First-principles data

1. NaSbS [P21/m]: r²SCAN average volume per atom 28.8 Å³ per atom
2. AlNi₂SbZr₂ [I-42d]: PET-OMat-S (machine-learned potential) average volume per atom 18.4 Å³ per atom
3. F₆SnSr [Fm-3m]: HSE06 average volume per atom 21.1 Å³ per atom
4. CF₃Hf₄ [Pm-3m]: LDA average volume per atom 12.7 Å³ per atom
5. eitelite C₂MgNa₂O₆: vdW-DF3-opt2 average volume per atom 10.5 Å³ per atom; vs experiment: volume = 10.54 Å³/atom (diffraction)
6. CoCuTiW [Pmmm]: OFR2 average volume per atom 13.0 Å³ per atom
7. Sr2CdO3 [I4/mmm], at 8 GPa: PBEsol average volume per atom 14.5 Å³ per atom
8. In4Ga2P3Bi3 [Pmm2]: r²SCAN+D4 average volume per atom 29.2 Å³ per atom
9. AlAu₂La [R-3m]: r²SCAN average volume per atom 22.7 Å³ per atom
10. nickel digermanide [Fm-3m]: optPBE-vdW average volume per atom 16.2 Å³ per atom
11. AlBiO₂ [C2/m]: MACE-MPA-0 (machine-learned potential) average volume per atom 14.1 Å³ per atom
12. RbAgTe [P4/nmm]: r²SCAN average volume per atom 33.1 Å³ per atom
13. La2TaNbO8 [Cm]: r²SCAN average volume per atom 13.7 Å³ per atom
14. Ge₂SiSnTe₈ [P-4]: r²SCAN average volume per atom 36.9 Å³ per atom
15. RuW [P4/nmm]: HSE06 average volume per atom 14.7 Å³ per atom
16. MoPdZr₂ [P4/mmm]: BEEF-vdW average volume per atom 18.9 Å³ per atom